Calculated properties

| Compound | Symmetry | Case | experiment | Functional | Remark | Result |
|---|---|---|---|---|---|---|
| BaAu2AlGe | F222 | - | - | GGA-PBEsol | - | mean density of states in a window of roughly ±0.4 eV centred on E_F 0.454 states/eV per atom; highest zone-center phonon frequency of the computed cell 232.0 cm^-1 |
| Fr1 Se2 Y1 | R3̄m | +0.8% uniaxial deformation along [112̄0] | - | HSE | - | lowest optical phonon frequency at Γ (imaginary shown as negative) 46.12 cm^-1 |
| Pb2Zn2SSe3 | Pm | on the lattice of Pb2Cd2SSe3 | - | r²SCAN | doubtful: this method may have relaxed the cell to another structure than the given one | calculated minimum direct band gap 1.067 eV |
| Ag1 La1 Mg1 Si2 | I4̄m2 | - | - | DFT-LDA | - | formation energy per atom -0.53 eV/atom |
| Au1 Cu1 Ni2 | P4/mmm | - | - | r²SCAN | - | calculated band gap 0.00 eV |
| As1 Cl6 Mg1 Tl1 | P312 | - | - | r²SCAN | - | formation energy per atom -1.32 eV/atom |
| Pd3 Pt1 W2 | Pmm2 | - | - | HSE12s | - | mean density of states in a window of roughly ±0.2 eV centred on E_F 0.414 states/eV per atom |
| Ca1 La1 Li1 S3 | C2/m | - | - | r²SCAN | - | formation energy per atom -2.18 eV/atom |
| Pb1 Te1 | P6₃/mmc | (112̄0)-plane biaxial strain: +2.4%, cell clamped out of plane | - | revTPSS | - | strain energy per atom 11.50 meV per atom; mean biaxial stress (tension positive) 2.123 GPa |
| Ag1 Rh2 Zn3 | P4/mmm | - | - | r²SCAN | - | lattice parameter a 3.063 Å; lattice parameter c 8.948 Å; density ρ 10.08 g/cm³; average distance from each atom to its closest neighbor 2.588 Å |
| C49 TiSi2 | Cmcm | - | TiSi2 (Fddd): volume 14.14 Å³/atom (diffraction) | r²SCAN | - | volume per atom 14.2 Å3/atom |
| Ge1 Rh1 Y2 | Amm2 | - | - | HSE | - | lowest optical phonon frequency at Γ (imaginary shown as negative) 74.64 cm^-1 |
| Sc3Bi2Se | C2/m | - | - | r²SCAN | - | lattice parameter a 7.156 Å; b-axis lattice constant 12.42 Å; lattice parameter c 4.091 Å; density ρ 7.031 g/cm³; average distance from each atom to its closest neighbor 2.866 Å; Se–neighbour distance averaged over the 6 closest atoms 2.839 Å |
| Ag1 Ca2 Ga1 | P4/mmm | - | - | GGA-PBEsol | - | bulk modulus K 43 GPa |
| PbO | P42/mnm | - | PbO (P4/nmm): volume 19.83 Å³/atom (295 K, diffraction) | GGA-PBEsol | - | volume per atom 18.1 Å3/atom |
| Na2 Se4 Ta1 Tl1 | I4̄2m | - | - | r2SCAN+D3(BJ)-ATM | - | hole effective mass (harmonic mean over directions) 0.703 m₀ |
| Ca2 Cd1 Se4 Zn1 | Amm2 | - | - | r²SCAN | - | lowest optical phonon frequency at Γ (imaginary shown as negative) 32.79 cm^-1; direction-averaged optical dielectric constant 4.907; directionally averaged long-wavelength refractive index 2.215 |
| Hf1 Zn3 | Pm3̄m | - | - | rev-vdW-DF2 | doubtful: it includes the strain energy of another functional's geometry | formation energy per atom -0.20 eV/atom |
| In2 Se1 Y2 | R3̄m | - | - | GGA-PBEsol | - | volume per atom 24.8 Å3/atom |
| ZrSnPtS6 | P3m1 | - | - | HSE06+D3(BJ) | - | elastic modulus C33 44.86 GPa; elastic modulus C44 18.91 GPa; Voigt-Reuss-Hill Poisson ratio ν_VRH 0.223 |
| O2 W1 | Fm3̄m | (001)-plane biaxial strain: +1%, cell clamped out of plane | - | r²SCAN | - | lowest optical phonon frequency at Γ (imaginary shown as negative) -247.9 cm^-1 |
| LaScCu2O4 | P-3m1 | - | - | MACE-MPA-0+D3(BJ) (machine-learned potential) | - | formation energy per atom -2.35 eV/atom |
| C1 O1 Zr2 | R3̄m | - | - | HISS+SOC | - | calculated band gap 0.00 eV |
| Al2 Se5 | C2/m | -1% uniaxial deformation along [010] | - | optB88-vdW | - | volume per atom 25.3 Å3/atom |
| N1 Sn1 Ti2 | R3̄m | - | - | GGA-PBEsol | - | lowest optical phonon frequency at Γ (imaginary shown as negative) 101.7 cm^-1 |
| C2 Hf2 Ti1 | R3̄m | - | - | GGA-PBEsol | - | room-temperature resistivity 18.1 μΩ·cm |
| Bi1 Cl6 Rh1 | C2 | in the BiRhBr₆ lattice | - | DFT-LDA | - | calculated band gap 1.23 eV |
| YAg3Ge | P4mm | - | - | GGA-PBEsol | - | volume per atom 19.8 Å3/atom |
| Au2 Zn1 | Cmc2₁ | in the Au₂Al lattice | - | HSE | - | calculated band gap 0.00 eV |
| RbHS | Cmcm | -2% biaxial strain in the (001) plane | - | r²SCAN | - | strain energy per atom 1.506 meV per atom; mean biaxial stress (tension positive) -0.475 GPa |
| Ag1 Br1 Cl3 Na3 | Pm3̄m | - | - | r²SCAN | doubtful | hole effective mass (harmonic mean over directions) 0.823 m₀ |
| BeAu2SiTe4 | I-4 | - | - | revPBE0 | - | calculated minimum direct band gap 1.645 eV |